crystal  symmetry  system  theory  remark  result  measured
D03 trimanganese silicide  -  -2.4% axial strain in the [001] direction  r2SCAN  doubtful  V/N 10.7 Å³/atom  unstrained Mn3Si (Fm-3m): volume = 11.71 Å³/atom (diffraction)
Te2O3F2  P-1, No. 2  biaxially strained by +2% in the (001) plane, cell otherwise fixed  RS-DDH  -  calculated Eg (direct) 5.673 eV  -
Sn5SSe2Te2  I4mm  -  HSE06  -  calculated energy band gap 0.30 eV  -
MnSc2O  R3m  -  r2SCAN  -  V/N 15.2 Å³/atom  -